Calculated properties

Q: What does r2SCAN+rVV10 give for Co(C₄H₆N₈)(N₃)₂ (P-1, triclinic)?
A: The shear elastic modulus is 14.4 GPa, the tensile modulus is 36.9 GPa, the ν is 0.28, the mass per unit volume is 2.07 g/cc, the bulk modulus B is 23.7 GPa and the universal anisotropy index A^U is 7.4.

Q: What does r2SCAN+U give for α-bismuth ferrite?
A: The shear elastic modulus is 44.7 GPa, the tensile modulus is 118 GPa, the ν is 0.32, the mass per unit volume is 8.29 g/cc, the bulk modulus B is 107 GPa and the universal anisotropy index A^U is 2.4.
In experiments on it, the density is 8.37 g/cm³ and the bulk modulus is 100 GPa (powder, synchrotron XRD in a diamond anvil cell at room temperature).

Q: What does r2SCAN give for ZrTaNi₆ intermetallic (P-6m2, hexagonal)?
A: The shear elastic modulus is 90.1 GPa, the tensile modulus is 237 GPa, the ν is 0.32, the mass per unit volume is 10.5 g/cc, the bulk modulus B is 217 GPa and the universal anisotropy index A^U is 0.32.

Q: What does r2SCAN give for Ti₂Pd₉Bi intermetallic (P4/mmm, tetragonal)?
A: The shear elastic modulus is 62.1 GPa, the tensile modulus is 166 GPa, the ν is 0.34, the mass per unit volume is 11.2 g/cc, the bulk modulus B is 170 GPa and the universal anisotropy index A^U is 0.28.